According to AM05, ordered Cu3Sn0.5Si0.25Ge0.25 in Fmm2 has a volume of 12.8 Å³/atom.
At the DFT (r2SCAN) level, the (100) surface of CaRuO3 in Pnma (8.3 Å film) (remark: doubtful: it includes the strain energy of another functional's geometry) shows a surface energy of 1.47 J/m2.
According to PET-OMAD-S (machine-learned potential), a gold substitutional on ruthenium (Au_Ru) in LaRu2Si2 (lanthanum ruthenium silicide) in I4/mmm (substitution level 1/10) has a substitution energy of 0.33 eV.
According to DFT (PBE), the (100) zinc metasilicate surface in C2/m (17.8 Å thick layer) has an electron affinity of 4.95 eV.
According to DFT (PBEsol), an arsenic substitutional on sulfur (As_S) in a sheet of BrGaS (doped with 12.5% arsenic) (remark: doubtful) has a net spin moment of the cell of 0.106 μB and a largest spin moment on one atom of 0.016 μB.
At the DFT (r2SCAN) level, the (11-20) surface of LiGaAsI in R3m (6.2 Å film) shows an electron affinity of 4.10 eV.
At the DFT (PBE) level, the (100) Al5NP4 surface in Imm2 (3.7 Å thick layer) shows an ionization potential of 5.94 eV.
According to DFT (PBE), the (001) surface of rutile VO2 in P42/mnm (5.7 Å film) has a surface energy of 0.97 J/m2.
According to PET-OMat-S (machine-learned potential), BaSrAu10 in P6/mmm has an elastic constant C44 of 20.98 GPa, a highest zone-centre vibration of the computed cell of 168.1 cm⁻¹, a Poisson's ratio (Hill average) of 0.394, a longitudinal speed of sound in a polycrystal of 2.793 km/s, a transverse speed of sound in a polycrystal of 1.166 km/s and an elastic Debye temperature of 139.3 K.
According to GFN1-xTB (tight binding), CGeSi4 in Imm2 has a density of states within about 0.4 eV of the Fermi level of 0.100 states/eV per atom.
According to DFT (r2SCAN), neutral lithium at an interstitial site (Li_i) in C4NbSi3 in P3m1 (32 atoms per supercell) has a density of states within about 0.4 eV of the Fermi level of 0.279 states/eV per atom.
According to DFT (PBE), the (010) CHfN2Zr2 surface in Imm2 (9.2 Å thick layer) has a computed band gap of 0.00 eV.
According to DFT (PBEsol), Al substituting for Ga in θ-CuGa2 in P4/mmm (12.5% Al) has a density of states within about 0.4 eV of the Fermi level of 0.259 states/eV per atom.
According to HSE06+D3(BJ), the (10-11) surface plane of BaMg2Sb2 (barium magnesium antimonide) in P-3m1 (14.9 Å thick layer) has a computed smallest direct gap of 1.449 eV.
According to PET-OMAD-S (machine-learned potential), rock-salt zinc telluride in Fm-3m has a volume of 22.7 Å³/atom. Experiment gives ZnTe (F-43m) a volume of 28.08 Å³/atom (diffraction).
At the PBE+D3(BJ) level, a nanosheet of Bi3SbTe6 in Pm (2 monolayers) shows a mean distance to the nearest neighbour of 3.060 Å, a height between the outermost atoms of 17.68 Å and a mean spacing of the layers of 10.15 Å.
According to DFT (r2SCAN), Zn4Se2TeS in I-42m has a hole mass (harmonic mean over directions) of 0.334 m_e, a shear modulus (Hill average) of 30.04 GPa, a Young's modulus (Hill average) of 77.85 GPa, an energy of mixing from Zn2SeTe and Zn2SeS in the P-4m2 structure of 3.890 meV/atom, a Poisson's ratio (Hill average) of 0.296 and a longitudinal speed of sound in a polycrystal of 4.474 km/s.
At the DFT (PBEsol) level, the (10-10) hexagonal close-packed aluminum surface (7.4 Å thick layer) (remark: doubtful: it includes the strain energy of another functional's geometry) shows a surface energy of 0.97 J/m2. In experiments on Al (Fm-3m), the mean surface energy is 0.98 J/m² (solid-vapor surface).
According to DFT (r2SCAN), a neutral arsenic antisite on the indium site (As_In) (site 3 of 3) in ordered In0.75Ga0.25As in P1 (32 atoms per supercell, pure elements as reference) (remark: doubtful: it includes the strain energy of another functional's geometry) has a formation energy of 2.02 eV.
According to DFT (LDA), the (0001) surface of hexagonal-diamond Ge in P63/mmc (13.2 Å film, hydrogen-capped) (remark: doubtful: it includes the strain energy of another functional's geometry) has a surface energy relative to the bulk and H2 molecules of 0.268 J/m².
At the WC level, a nanosheet of ordered HfSe0.25S0.75Te (remark: doubtful: it includes the strain energy of another functional's geometry) shows a formation energy of -1.15 eV/atom.
At the DFT (PBEsol) level, tantalum carbide in Amm2 shows a volume of 11.3 Å³/atom. As measured, TaC (Fm-3m) has a volume of 11.04 Å³/atom (diffraction).
At the MS2 level, a film with its surfaces parallel to the (001) planes of silica (roughly 9 angstroms thick) shows a computed band gap of 3.99 eV.
At the DFT (PBE) level, the (11-20) surface plane of NbVN2 (niobium vanadium nitride) in P3m1 (6.1 Å thick layer) shows an electron affinity of 3.98 eV.